Computed values

r²SCAN+rVV10 gives In2AlAs3 in I-4m2 a formation energy of -0.43 eV/atom. r2SCAN gives tetragonal V$_{8}$Ru$_{3}$Pd in No. 123 a D$_{calc}$ of 8.41 g/cm3, a cohesive energy per atom of 5.30 eV/atom and a N(E$_{F}$) of 0.867 per eV per atom. r2SCAN predicts that the (001) surface of RuRhIr2Pt2 in P2/m has a r2SCAN molecular adsorption energy of H$_{2}$O of -0.27 eV. r²SCAN+rVV10, with faces that a learned potential relaxed and DFT didn't gives tetragonal W$_{2}$O$_{3}$(PO$_{4}$)$_{2}$ in No. 84 an E$_{f}$ (5 nm NP, from slabs relaxed by MLIP, not DFT) of -2.225 eV/atom. r²SCAN+rVV10 gives cubic Hf$_{3}$Ni$_{3}$Sb$_{4}$ in No. 220 an atomic volume of 18.3 Å^3/atom. r2SCAN gives Al4Mo5ReN12 in P-62m a D$_{calc}$ of 7.36 g/cm3, a cohesive energy per atom of 5.77 eV/atom and a N(E$_{F}$) of 0.103 per eV per atom. r²SCAN+rVV10 gives In11P8Te4 in P-42m a D$_{calc}$ of 5.10 g/cm3, an energy relative to competing phases of 37 meV per atom, a cohesive energy per atom of 3.27 eV/atom and a N(E$_{F}$) of 0.19 per eV per atom. HSE06 gives RbGdTiO4 in P-421m a theoretical E$_{g}$^dir of 4.00 eV. r2SCAN gives Ti2Cr2ZnSi7 in C2/c a formation energy of -0.25 eV/atom. r²SCAN+rVV10 gives Sn2SiS4 in P21/c a formation energy of -0.61 eV/atom. RPA, on RPBE's structures predicts that a (001)-oriented surface of tetragonal LiMgFe$_{4}$As$_{4}$ in No. 99 (sites: 1) has a COOH adsorption energy E$_{ads}$ calculated within the random-phase approximation (RPA) of 0.25 eV, a HCOO adsorption energy E$_{ads}$ calculated within the random-phase approximation (RPA) of 0.55 eV and a RPA adsorption energy of COOH relative to that of HCOO of -0.30 eV. r²SCAN+rVV10 gives a (01$\bar{1}$5)-oriented surface of rhombohedral BaLa$_{2}$O$_{4}$ in No. 166 a surface energy γ of 0.78 J/m². r²SCAN+rVV10 predicts that orthorhombic Be$_{4}$W$_{2}$H$_{12}$C$_{3}$O$_{8}$F$_{4}$ in No. 36 has a stabilisation energy of the self-trapped hole relative to the delocalised hole of 0.87 eV and a position of the hole polaron level relative to the valence band edge of 4.02 eV. r²SCAN+U gives rhombohedral Tl$_{3}$Mo$_{4}$O$_{12}$ in No. 148 a D$_{calc}$ of 5.67 g/cm3 and an energy relative to competing phases of 16 meV per atom. r2SCAN predicts that tetragonal SrLa$_{5}$Al$_{8}$Th$_{2}$O$_{24}$ in No. 115 has a formation energy of -3.56 eV/atom. r²SCAN+rVV10 predicts that cubic Be$_{3}$N$_{2}$ in No. 206 has a theoretical E$_{g}$^dir of 3.95 eV. As measured, Be3N2 (Ia-3) has a band gap of 3.8 eV (film, ellipsometry). B3LYP gives hexagonal Nb$_{9}$As$_{4}$S$_{8}$ in No. 189 a formation energy of -0.93 eV/atom. r2SCAN predicts that trigonal Mn$_{2}$Cr$_{5}$SbO$_{12}$ in No. 164 has a net magnetization of 0.00 μB/atom. r²SCAN+rVV10 gives the (1-10) surface of Cu6Ga6Te5Se7 in P1 a surface energy γ of 0.52 J/m². r2SCAN gives a (01$\bar{1}$2)-oriented surface of rhombohedral Y$_{2}$(SO$_{4}$)$_{3}$ in No. 167 a surface energy γ of 0.47 J/m². r2SCAN predicts that the (111) surface of MnFe5Al2 in P-4m2 has a vacuum work function of 4.19 eV. r2SCAN gives monoclinic Zn$_{2}$BeSe$_{3}$ in No. 9 an electronic part of the relative permittivity at the r²SCAN level of 6.13. r²SCAN+rVV10 predicts that hexagonal Ni$_{6}$HgIn in No. 187 has a formation energy of 0.07 eV/atom. r²SCAN+rVV10 gives hexagonal MgAl$_{3}$C$_{2}$N in No. 194 a D$_{calc}$ of 3.10 g/cm3, an energy relative to competing phases of 72 meV per atom and a cohesive energy per atom of 5.30 eV/atom.